DFT results

RPA@r2SCAN gives monoclinic LiHSe (lithium hydrogen selenide) (Cc) (remark: doubtful: it includes the strain energy of another functional's geometry) an enthalpy of formation of -0.74 eV atom⁻¹.

HSE06 gives Ca2RuO4 (Cmce) (at 8 GPa) a largest atomic spin magnetic moment of 1.501 μB. In the lab, Ca2RuO4 (Pbca) shows an ordered moment of 1.3 μB (for Ru, by neutron diffraction, on a powder).

r2SCAN+SOC gives trigonal Ca2 F2 Te1 (P3̄m1) (-1.5% equibiaxial strain in (112̄0)) an energy relative to the unstrained structure of 3.125 meV atom⁻¹ and a mean in-plane stress σ_∥ (positive = tensile) of -1.623 GPa.

SOGGA predicts that rock-salt CoO (Fm-3m) (+1.6% biaxial strain in the (110) plane) (remark: not the ground state) has an average DOS within approximately ±0.2 eV of the Fermi level of 1.838 states/eV per atom, a mean magnitude of the group velocity on the Fermi surface of 1.495 10⁵ m/s, a spin polarization near the Fermi level of -68.38 %, a largest atomic spin magnetic moment of 2.373 μB, an energy relative to the unstrained structure of -2.019 meV atom⁻¹ and a mean in-plane stress σ_∥ (positive = tensile) of -1.209 GPa. Measurements on unstrained CoO (rock salt, Fm-3m) find an ordered moment of 3.8 μB (for Co).

r²SCAN predicts that tetragonal CaLaSe₂ (calcium lanthanum selenide) (P4/mmm) has a V/N of 27.5 Å³/atom.

HSE12s predicts that MnCdNi2 (I4/mmm) has a magnetization M of 0.00 μB per atom.

GGA-PBEsol predicts that orthorhombic Ba-Ag-Pd compound BaAg₂Pd (Cmcm) (-1.6% equibiaxial strain in (100)) has an average DOS within approximately ±0.2 eV of the Fermi level of 0.380 states/eV per atom, an energy relative to the unstrained structure of 2.238 meV atom⁻¹ and a mean in-plane stress σ_∥ (positive = tensile) of -0.781 GPa.

r²SCAN predicts that rhombohedral LiIrF₆ (lithium iridium fluoride) (R3̄m) has a largest atomic spin magnetic moment of 1.300 μB.

EAM (force field) predicts that tetragonal Ti-Cu compound Ti₃Cu₄ (I4/mmm) (+0.75% axial strain in the [110] direction) has a V/N of 14.5 Å³/atom. When unstrained Ti3Cu4 (I4/mmm) is measured, the volume is 13.86 Å³/atom (diffraction).

DD-RSH-CAM gives rhombohedral Rb-K-Li-Bi compound Rb₃K₂LiBi₂ (R3̄m) a theoretical smallest direct gap of 1.004 eV.

MACE-MPA-0 (machine-learned potential) predicts that tetragonal La-Y-In compound La₃YIn₄ (P4/mmm) (remark: without LO-TO splitting) has a highest phonon wavenumber at q = 0 (without LO–TO splitting) of 124 1/cm.

GGA-PBEsol gives La5SbBi4 (I4/m) (-2% uniaxial strain along [001]) a theoretical band gap E_g of 0.00 eV.